Q: What does r2SCAN+SOC give for D022 TaPd3 (I4/mmm) (+3.6% uniaxial strain along [100])?
A: The volume is 15 Å³ per atom.
In experiments on unstrained TaPd3 (I4/mmm), the volume is 15.01 Å³/atom (diffraction).

Q: What does r2SCAN give for K2NiF4-type Ba₂ZrO₄?
A: The lowest optical phonon at the zone centre (negative if imaginary) is 82.54 cm⁻¹, the mean electronic relative permittivity is 4.152, the long-wavelength refractive index (mean over directions) is 2.038 and the birefringence (extraordinary less ordinary index) is 0.032.